Simulation summary

Q: What does SevenNet-0 (machine-learned potential) give for Cd2VAsO7 [C2/m] (C2/m order with 100% unlike pairs)?
A: The V/N is 14.7 Å³/atom.

Experimentally, LaNbO4 (C2/c) has a volume of 13.95 Å³/atom (diffraction).
Q: What does SevenNet-l3i5 (machine-learned potential) give for LaNbO₄ [P2/c]?
A: The V/N is 14.1 Å³/atom.

Experiment gives TaS2 (P63/mmc) at ambient pressure a volume of 19.18 Å³/atom (diffraction).
Task: estimate the optB88-vdW result for 2H-TaS₂ (at a pressure of 3 GPa).
Answer: V/N 18.7 Å³/atom

Task: estimate the PBEsol result for Cs₂CdSnBr₅Cl [Amm2] (at a pressure of 6 GPa).
Answer: V/N 29.8 Å³/atom

Task: estimate the SevenNet-0 (machine-learned potential) result for WC-type HfS [P-6m2].
Answer: V/N 17.2 Å³/atom

As measured, NiSi (Pnma) has a volume of 12.10 Å³/atom (diffraction).
Task: estimate the MACE-MPA-0 (machine-learned potential) result for B2 NiSi [Pm3̄m].
Answer: V/N 11.1 Å³/atom

Q: What does PET-OMat-S (machine-learned potential) give for AlNbRu₆ [P4/mmm]?
A: The V/N is 14.4 Å³/atom.

Task: estimate the PET-OMat-S (machine-learned potential) result for Rb₂Na₂PCl [R3̄m].
Answer: V/N 39.6 Å³/atom

Experimentally, SiO2 (C2/c) has a volume of 12.67 Å³/atom (298 K, diffraction).
Q: What does SevenNet-l3i5 (machine-learned potential) give for moganite (SiO₂)?
A: The V/N is 13.9 Å³/atom.

Q: What does r²SCAN give for VNb₂GeSi₅ [I4mm]?
A: The V/N is 14.3 Å³/atom.

When YOCl (P4/nmm) is measured, the volume is 16.75 Å³/atom (diffraction).
Q: What does SevenNet-0 (machine-learned potential) give for tetragonal YOCl?
A: The V/N is 17.4 Å³/atom.

Task: estimate the LDA result for In₃I₂Br [P6̄m2].
Answer: V/N 36.0 Å³/atom

Q: What does PBEsol give for Ti5C2N3 [I4/mmm] (+0.5% biaxial strain in the (110) plane)?
A: The V/N is 9.6 Å³/atom.

Q: What does PBE give for MnAl₆ [Cmcm] (+0.75% biaxial strain parallel to (001))?
A: The V/N is 15.5 Å³/atom.

Task: estimate the r²SCAN result for CdZnTe₂ [P4̄m2].
Answer: V/N 31.8 Å³/atom

Task: estimate the LDA result for Al₄C₂Ge [R3m].
Answer: V/N 14.1 Å³/atom

Measurements on LaScO3 (Pnma) find a volume of 13.31 Å³/atom (diffraction).
Task: estimate the PBE result for LaScO₃ [P3m1].
Answer: V/N 14.2 Å³/atom

Q: What does PBE give for TiSiO₄ [Cmmm] (+0.5% biaxial strain parallel to (001))?
A: The V/N is 9.4 Å³/atom.

In the lab, Pt (Fm-3m) shows a volume of 15.08 Å³/atom (diffraction).
Q: What does SevenNet-l3i5 (machine-learned potential) give for Pt [Fm3̄m]?
A: The V/N is 15.7 Å³/atom.

Task: estimate the LDA result for Ca₂BiTaO₆ [I4/m] (at a pressure of 2.5 GPa).
Answer: V/N 13.4 Å³/atom

Q: What does r²SCAN give for GeScBiTe4 [Cmme]?
A: The V/N is 31.7 Å³/atom.

Task: estimate the MACE-MPA-0+D3(BJ) (machine-learned potential) result for HfPtS2Se2 [P2/m].
Answer: V/N 21.5 Å³/atom

Task: estimate the PET-MAD-S 1.6 (machine-learned potential) result for LiLaPbP₂ [Pmmm] ([100] axis strained uniaxially by +1.5%).
Answer: V/N 22.4 Å³/atom

Q: What does PBEsol give for Sc2AlN3 [R3]?
A: The V/N is 12.2 Å³/atom.

Q: What does PBE give for CsNaF2 [R-3m]?
A: The V/N is 20.1 Å³/atom.

Task: estimate the PET-OMat-S (machine-learned potential) result for Cu₂PbPAs [P4mm].
Answer: V/N 21.2 Å³/atom

Measurements on TaIr3 (Pm-3m) find a volume of 14.70 Å³/atom (diffraction).
Task: estimate the LDA result for L12 TaIr₃ [Pm3̄m].
Answer: V/N 14.3 Å³/atom

Task: estimate the PET-MAD-S 1.6 (machine-learned potential) result for Ti3Nb3Al2C4 [P3m1] (-1% uniaxial strain along [11-20]).
Answer: V/N 12.9 Å³/atom

Task: estimate the PBE result for Pt₃Ni₄ [C2/m] (magnetic moments reversed on every other (010) plane).
Answer: V/N 13.1 Å³/atom

In experiments on HfO2 (P21/c), the volume is 11.53 Å³/atom (diffraction).
Task: estimate the MACE-MPA-0+D3(BJ) (machine-learned potential) result for HfO2 [P42/nmc].
Answer: V/N 11.0 Å³/atom

When unstrained Ga2O3 (C2/m) is measured, the volume is 10.44 Å³/atom (273 K, diffraction).
Q: What does SevenNet-0 (machine-learned potential) give for Ga₂O₃ [R3̄] ([0001] axis strained uniaxially by -1.2%)?
A: The V/N is 10.5 Å³/atom.

Q: What does PET-OMat-S (machine-learned potential) give for WPt6Al6 [Cm]?
A: The V/N is 16.3 Å³/atom.